First-principles data

| crystal | symmetry | system | theory | remark | result | measured |
|---|---|---|---|---|---|---|
| InGaAlP3 | #8 | - | PET-OMAD-S+D3(BJ) (machine-learned potential) | - | Voigt–Reuss–Hill shear modulus 36.91 GPa; polycrystalline Young's modulus (Hill) 96.05 GPa; polycrystalline Poisson's ratio ν (Hill average) 0.301; empirically predicted hardness HV 5.573 GPa; polycrystalline longitudinal elastic wave velocity vl 5.721 km s⁻¹; transverse acoustic velocity vT in polycrystalline form 3.052 km s⁻¹ | - |
| ordered InP0.8As0.2 | #119 | - | DFT-PBE | - | unit cell dimension a 4.249 Å; cell length c 29.98 Å; density ρ 4.744 g/cm³; mean nearest-neighbor separation 2.594 Å | - |
| Au3Sb2Sn | Cmmm | - | DFT-PBEsol | - | formation energy from the elements 0.00 eV per atom | - |
| ordered In0.5Al0.5P0.25As0.75 | #25 | on the lattice of In2Al2PSb3 | DFT-PBEsol | - | mean nearest-neighbor separation 2.614 Å; avg. NN distance at the As site (4 neighbors) 2.691 Å | - |
| SrAl2HfO6 | #123 | - | HSE06@PBE | - | calculated minimum direct band gap 4.667 eV | - |
| ZnIn2Se4 | #39 | - | DFT-PBEsol | - | average electron effective mass 0.09 m0 | - |
| Ca3AsSb | #25 | +2% biaxial strain in the (001) plane | DFT-PBE | doubtful | hole conductivity effective mass (directional harmonic mean) 0.735 m0 | - |
| ScPb2TaO6 | Amm2 | +2.4% biaxial strain in the (010) plane | SevenNet-l3i5 (machine-learned potential) | - | lowest optical-branch frequency at the BZ center (negative for an imaginary mode) 44.37 cm-1 | - |
| SnSi2O6 | C2 | +0.75% biaxial strain in the (001) plane | DFT-PBEsol | - | volume per atom 14.3 Å^3/atom | - |
| FePtNi | #156 | -2% biaxial strain in the (0001) plane | PW91 | - | volume per atom 12.8 Å^3/atom | - |
| η2-AlCu | C2/m | started as C2/m | DFT (LDA) | - | unit cell dimension a 11.82 Å; unit cell dimension b 4.017 Å; cell length c 6.767 Å; density ρ 5.703 g/cm³; mean nearest-neighbor separation 2.418 Å; β (conventional cell) 124.9 degrees | density 5.31 g/cm³ (η) |
| L11 CoPt | - | - | DFT-PBEsol | - | volume per atom 13.0 Å^3/atom | CoPt (P4/mmm): volume 13.34 Å³/atom (diffraction) |
| ReMoS2Se2 | #6 | - | DFT-r2SCAN | - | density of states within about 0.4 eV of the Fermi energy 0.375 states/eV per atom | - |
| WVS2Se2 | #156 | +2.4% biaxial strain in the (0001) plane | rev-vdW-DF2 | - | strain along the (0001) plane normal -1.037 % | - |
| GeSiCSn | Pmm2 | at 12 GPa | DFT-PBEsol | - | density of states within about 0.2 eV of the Fermi energy 0.231 states/eV per atom; average electron speed at the Fermi level 8.959 10⁵ m/s | - |
| Al3Sb | #139 | - | PBE+D3(BJ) | doubtful: differences from other cells or methods may come from unequal k-meshes, smearings or other settings; without LO-TO splitting | highest optical phonon frequency at Γ 232 cm-1 | - |
| TiV3Co4Si4 | #6 | +1.6% uniaxial strain along [100] | DFT (LDA) | - | calculated band-gap energy 0.00 eV | - |
| YP | #225 | - | MACE-MPA-0 (machine-learned potential) | - | Voigt–Reuss–Hill shear modulus 62.25 GPa; polycrystalline Young's modulus (Hill) 152.8 GPa; single-crystal elastic constant C11 215.4 GPa; single-crystal elastic constant C12 32.49 GPa; single-crystal elastic constant C44 47.90 GPa; polycrystalline Poisson's ratio ν (Hill average) 0.228 | - |
| NaSb | P21/c | -1.6% biaxial strain in the (100) plane | DFT-PBEsol | - | calculated minimum direct band gap 0.535 eV | unstrained NaSb (P21/c): band gap 0.82 eV |
| ordered Sb2Se1.5Te1.5 | - | freestanding sheet | DFT-r2SCAN | - | average electron effective mass 0.13 m0 | - |
| Au2SiP2 | #63 | - | DFT-PBE | - | lowest optical-branch frequency at the BZ center (negative for an imaginary mode) -92.65 cm-1 | - |
| LaYAl2O6 | #155 | - | DFT-PBEsol | - | volume per atom 10.5 Å^3/atom | - |
| SiO2 | #141 | - | DFT-r2SCAN | - | calculated band-gap energy 7.19 eV | SiO2 (phase not stated): band gap 9.0 eV (indirect) |
| AgI | Fm-3m | - | DFT-PBEsol | - | volume per atom 26.8 Å^3/atom | AgI (P6mm): volume 34.45 Å³/atom (diffraction) |